DFT results

trigonal ordered SrCd0.5Zn0.5OSe (P3m1, no. 156), on the lattice of Sr2CdZnO2S2 by hybrid DFT (HSE06) → elastic stiffness coefficient c13 59.52 GPa, elastic stiffness coefficient c33 100.0 GPa, elastic stiffness coefficient c44 33.79 GPa, Poisson's ratio from the Hill-averaged bulk and shear moduli 0.334, polycrystalline longitudinal sound velocity 4.667 km s⁻¹, transverse wave speed cT in a polycrystalline solid 2.330 km s⁻¹
tetragonal ordered In0.25Ga0.5Al0.25P (I-4, no. 82) by DFT-PBEsol → elastic stiffness coefficient c13 59.98 GPa, elastic stiffness coefficient c33 119.2 GPa, elastic stiffness coefficient c44 58.01 GPa, Poisson's ratio from the Hill-averaged bulk and shear moduli 0.265, empirical Vickers hardness estimate 6.771 GPa, polycrystalline longitudinal sound velocity 5.969 km s⁻¹
Sc2MnIr2NiAl2 (P-4m2) by DFT-PBEsol → elastic stiffness coefficient c13 137.7 GPa, elastic stiffness coefficient c33 173.7 GPa, elastic stiffness coefficient c44 94.90 GPa, maximum local spin moment 1.987 Bohr magnetons, Poisson's ratio from the Hill-averaged bulk and shear moduli 0.328, polycrystalline longitudinal sound velocity 5.097 km s⁻¹
tetragonal MoFeGa (I4mm, no. 107) by DFT (r2SCAN) (remark: doubtful) → elastic stiffness coefficient c13 188.0 GPa, elastic stiffness coefficient c33 284.1 GPa, elastic stiffness coefficient c44 142.4 GPa, Poisson's ratio from the Hill-averaged bulk and shear moduli 0.299, polycrystalline longitudinal sound velocity 6.203 km s⁻¹, transverse wave speed cT in a polycrystalline solid 3.320 km s⁻¹
rhombohedral HgCoS2 (R-3m, no. 166) by DFT-PBEsol → elastic stiffness coefficient c13 40.34 GPa, elastic stiffness coefficient c33 121.3 GPa, elastic stiffness coefficient c44 10.27 GPa, Poisson's ratio from the Hill-averaged bulk and shear moduli 0.358, polycrystalline longitudinal sound velocity 3.694 km s⁻¹, transverse wave speed cT in a polycrystalline solid 1.736 km s⁻¹
VSi2 (I4/mmm), on the lattice of VGe2 by DFT (r2SCAN) → elastic stiffness coefficient c13 25.47 GPa, elastic stiffness coefficient c33 222.5 GPa, elastic stiffness coefficient c44 144.9 GPa, Poisson's ratio from the Hill-averaged bulk and shear moduli 0.096, polycrystalline longitudinal sound velocity 7.320 km s⁻¹, transverse wave speed cT in a polycrystalline solid 4.894 km s⁻¹; vs measured: unstrained VSi2 (P6222): Poisson's ratio = 0.158 (single crystal, Hill average of measured single-crystal elastic constants), longitudinal speed of sound = 8.757 km/s (ultrasonic); unstrained VSi2 (P6422): transverse speed of sound = 5.54 km/s (by ultrasonic measurement)
rhombohedral GaBP2 (R3m, no. 160) by DFT (r2SCAN) → elastic stiffness coefficient c13 48.11 GPa, elastic stiffness coefficient c33 292.9 GPa, elastic stiffness coefficient c44 75.16 GPa, Poisson's ratio from the Hill-averaged bulk and shear moduli 0.203, empirical Vickers hardness estimate 12.73 GPa, polycrystalline longitudinal sound velocity 7.771 km s⁻¹
trigonal Mg3Zn3S4Se2 (P3m1, no. 156) by DFT-PBEsol → elastic stiffness coefficient c13 42.08 GPa, elastic stiffness coefficient c33 110.2 GPa, elastic stiffness coefficient c44 16.18 GPa, Poisson's ratio from the Hill-averaged bulk and shear moduli 0.348, polycrystalline longitudinal sound velocity 5.098 km s⁻¹, transverse wave speed cT in a polycrystalline solid 2.462 km s⁻¹